## wurtzite ZnO [P63mc], -1% uniaxial strain along [1-100]
SevenNet-l3i5 (machine-learned potential) results
E_strain: 0.419 meV per atom
uniaxial stress (tension positive): -1.077 GPa

## Si4 Ta1 W1 Zr2 [Pm, No. 6]
PBEsol results
remark: doubtful: it includes the strain energy of another functional's geometry
enthalpy of formation: -0.59 eV atom⁻¹

## Li5SbO5 [C2/m], +3% uniaxial strain along [001]
PBEsol results
lattice parameter a: 9.685 angstrom
lattice parameter b: 4.019 angstrom
lattice parameter c: 5.980 angstrom
theoretical density: 3.593 g/cm3
mean distance to the closest neighbouring atom: 1.989 angstrom
shortest Li–X distance (X in the first shell): 1.971 angstrom
measured: Li5SbO5 (C2/m): a = 9.724, b = 3.984, c = 5.792 Å (powder neutron diffraction, on the paper's own axes)

## Ta4WN5 [P-6m2]
PBEsol results
V/N: 10.5 Å^3/atom